{"formula": "tetragonal AgAuI2", "sg": "No. 115", "xc": "r2SCAN", "V/N [A^3/atom]": 34.6}
{"formula": "tetragonal Au3In4La", "sg": "No. 123", "xc": "r2SCAN", "V/N [A^3/atom]": 23.8}
{"formula": "monoclinic I4La2OsY2", "sg": "No. 15", "xc": "r2SCAN", "V/N [A^3/atom]": 37.6}
{"formula": "orthorhombic AlB6Ho2Ni2", "sg": "No. 65", "xc": "r2SCAN", "V/N [A^3/atom]": 10.7}
{"formula": "monoclinic Eu3MgO8Si2", "sg": "No. 14", "xc": "r2SCAN", "V/N [A^3/atom]": 12.7}
{"formula": "orthorhombic Au2I5Li3", "sg": "No. 20", "xc": "r2SCAN", "V/N [A^3/atom]": 34.5}
{"formula": "tetragonal Ag2BiInTe4", "sg": "No. 121", "xc": "r²SCAN+rVV10", "V/N [A^3/atom]": 35.5}
{"formula": "cubic GePdSe", "sg": "No. 198", "xc": "r²SCAN+rVV10", "V/N [A^3/atom]": 18.5}
{"formula": "NbSbO4", "sg": "Pna21", "measured": "volume 13.47 Å³/atom (diffraction)", "xc": "r²SCAN+rVV10", "V/N [A^3/atom]": 13.4}
{"formula": "cubic CaCl6Cs2Ge", "sg": "No. 225", "xc": "r²SCAN+rVV10", "V/N [A^3/atom]": 30.1}
{"formula": "rhombohedral BrCu2Na2S2", "sg": "No. 166", "xc": "r²SCAN+rVV10", "V/N [A^3/atom]": 18.8}
{"formula": "LiZn2Ga", "sg": "Fm-3m", "xc": "r2SCAN", "V/N [A^3/atom]": 14.5}